Simulation summary

GGA-PBE run on ditantalum pentoxide (Ta2O5) (#139), pressure: 2 GPa finished: calculated minimum direct band gap = 1.728 eV; vs measured: Ta2O5 (Amm2) at ambient pressure: band gap = 4.0 eV (powder, diffuse reflectance)
B3LYP run on Y3GaN4 (R-3m) finished: calculated minimum direct band gap = 2.853 eV
GGA-PBE run on m-hafnium(IV) oxide, [100]–[010] shear strain: +5.4% finished: calculated minimum direct band gap = 4.099 eV; vs measured: unstrained HfO2 (monoclinic, P21/c): smallest direct gap = 5.61 eV (powder, 300 K, diffuse reflectance)
HSE06@PBE run on Pb2HfSnO6 (Pmm2), +2% biaxial strain in the (010) plane, other dimensions held finished: calculated minimum direct band gap = 3.883 eV